Computed values

Within r2SCAN meta-GGA, TaV2 Laves phase (space group Fd-3m) (uniaxial strain ε = +2% along [001]) is found to have a lowest optical phonon at the zone centre (negative if imaginary) of 114.1 cm⁻¹.
ordered Ba0.5Sr0.5HfO3 (space group P4/mmm) was studied in DFT (PBEsol), where its bulk modulus equals 174 GPa.
Within DFT (PBE), Bi7Sb (space group R3m) (-1% uniaxial strain along [0001]) is found to have an energy relative to the unstrained cell of 0.277 meV/atom and a uniaxial stress, positive in tension of -0.241 GPa.
Within DFT (PBE), Pb2Si (space group Imm2) is found to have a formation energy of 0.40 eV/atom.
Within SevenNet-l3i5+D3(BJ) (machine-learned potential), Ga6AlN3As4 (space group R3m) ((0001) plane strained biaxially by -1%) is found to have a volume of 17.2 Å³/atom.
Within PET-OMAD-S (machine-learned potential), NaAgB2Se4 (space group I422) is found to have a formation energy of -0.22 eV/atom.
Within BLYP, a free-standing 2D crystal of As2SeTe2 (at the lattice parameters of Sb2SeTe2) is found to have an ionization potential of 5.04 eV.
Within DFT (PBE), MgMnZnN3 (space group Cc) is found to have a shortest distance from Mg to its first shell of neighbours of 2.082 Å and a longest distance from Mg to its first shell of neighbours of 2.119 Å.
Li5VP2O9 (space group I4/mcm) (+1% biaxial strain in the (100) plane) was studied in DFT (PBE), where its largest spin moment on one atom equals 1.843 μB, its energy relative to the unstrained cell equals 0.777 meV/atom and its mean in-plane stress, positive in tension equals 1.637 GPa.
Within DFT (PBEsol), LaZn2 (space group P6/mmm) (under 1 GPa) is found to have a computed band gap of 0.00 eV.
Mg3Cd2O5 (space group I4/mmm) (+2.4% biaxial strain in the (100) plane) was studied in vdW-DF-cx, where its electron effective mass equals 0.20 m_e.
Ru3PtPdNi (space group Pmm2) was studied in DFT (PBEsol), where its density of states within about 0.2 eV of the Fermi level equals 1.529 states/eV per atom.
V3NiSi4 (space group R3) was studied in LAK, where its computed band gap equals 0.00 eV.
InGa2AlO6 (space group R3) was studied in DFT (PBEsol) (remark: without LO-TO splitting), where its highest zone-center phonon equals 670 cm-1.
Within WC, Sn2GePb (space group Pm) is found to have a formation energy of 0.16 eV/atom.
Within rev-vdW-DF2, ordered Mo0.25W0.75Te2 (space group Imm2) (uniaxial strain ε = -0.75% along [001]) (remark: doubtful: the k-points may have missed a band edge, or a crossing of bands) is found to have an electron effective mass of 0.44 m_e.
Within HSE06@PBE, SnSe2 (space group I-42d) (at the lattice parameters of GeSe2) is found to have a computed band gap of 1.87 eV. In experiments on unstrained SnSe2 (P-3m1), the band gap is 1.02 eV.
A free-standing 2D crystal of ordered AlSe0.5S0.5 was studied in DFT-LDA, where its hole mass (harmonic mean over directions) equals 2.695 m_e.
Within DFT-LDA, TaS (space group P-6m2) is found to have a volume of 14.7 Å³/atom.
Within AM05, Pt4GeSi3 (space group Cmc21) (+1% biaxial strain in the (001) plane) is found to have a density of states within about 0.4 eV of the Fermi level of 0.263 states/eV per atom, an energy relative to the unstrained cell of 2.710 meV/atom and a mean in-plane stress, positive in tension of 2.809 GPa.
Within RPBE, FeGe2 (space group Fmmm) (remark: doubtful: the run may have ended in a false, metastable or unconverged electronic or spin state) is found to have a density of states within about 0.4 eV of the Fermi level of 0.421 states/eV per atom and a largest spin moment on one atom of 1.378 μB. In the lab, FeGe2 (tetragonal Al2Cu type, I4/mcm) shows an ordered moment of 1.2 μB (for Fe).
Ti2IrPtSi4 (space group Pm) ((100) plane strained biaxially by +3%) was studied in DFT-LDA, where its density of states within about 0.2 eV of the Fermi level equals 0.521 states/eV per atom, its energy relative to the unstrained cell equals 22.35 meV/atom and its mean in-plane stress, positive in tension equals 8.120 GPa.
β-InSe was studied in PBE+D3 (remark: doubtful: the gap is so narrow that the bands may be inverted), where its electron effective mass equals 0.06 m_e. As measured, InSe (phase not stated) has an electron mass of 0.143 m_e.
Within DFT (PBE), ordered Hf0.5Zr0.5GeO4 (space group Pmmm) (biaxially strained by +2% in the (001) plane, cell otherwise fixed) is found to have a hole mass (harmonic mean over directions) of 2.139 m_e, an energy relative to the unstrained cell of 14.73 meV/atom and a mean in-plane stress, positive in tension of 9.717 GPa.
Within DFT (PBE), B2 NiSi is found to have a density of states within about 0.2 eV of the Fermi level of 0.294 states/eV per atom and a mean Fermi velocity of 6.963 10⁵ m/s.
Within rSCAN, L10 CoPt (NM calculation) is found to have a density of states within about 0.4 eV of the Fermi level of 2.114 states/eV per atom.
Within rev-vdW-DF2, GeSc3SbSe7 (space group P3m1) is found to have an electron effective mass of 0.94 m_e.
Ge7Si (space group Amm2) (+2.25% shear strain between [001] and [100]) was studied in GFN1-xTB (tight binding), where its lowest optical phonon at the zone centre (negative if imaginary) equals 48.83 cm⁻¹.
NiMn (space group P-6m2) was studied in DFT (PBEsol) (remark: doubtful), where its volume equals 10.3 Å³/atom. Experimentally, NiMn (P4/mmm) has a volume of 11.89 Å³/atom (diffraction).
Within GW (G0W0@PBE), B1 PbS is found to have a computed smallest direct gap of 0.813 eV. In the lab, it shows a smallest direct gap of 0.41 eV (rocksalt, 300 K, direct).
Pd3Au5 (space group P4mm) was studied in DFT-LDA, where its density of states within about 0.2 eV of the Fermi level equals 0.588 states/eV per atom.
Within PET-OMAD-S (machine-learned potential), In2AlN3 (space group C2/m) is found to have a volume of 11.3 Å³/atom.